{"compound": "ordered In0.4Ga0.6As0.4Sb0.6", "space_group": "Imm2", "system": "(1 0 0) face, 4.3 Å film", "method": "PBEsol", "calculated smallest direct gap [eV]": 0.580}
{"compound": "ZrPdSn", "space_group": "Pnma", "system": "(0 1 0) face, 9.0 Å film", "method": "vdW-DF3-opt2", "remark": "doubtful: it includes the strain energy of another functional's geometry", "surface energy [J/m2]": 1.63}
{"compound": "ordered Hf0.5Ti0.5O2", "space_group": "I4_1md", "observed": "Hf0.5Ti0.5O2 (columbite-type (alpha-PbO2), disordered cations, Pbcn): bulk modulus 147 GPa (ceramic, 300 K, high-pressure x-ray diffraction)", "method": "PBEsol", "bulk modulus [GPa]": 220}
{"compound": "Ta5Mo3", "space_group": "C2/m", "system": "(0 1 0) face, 8.0 Å film", "method": "HSE06", "calculated band gap [eV]": 0.00}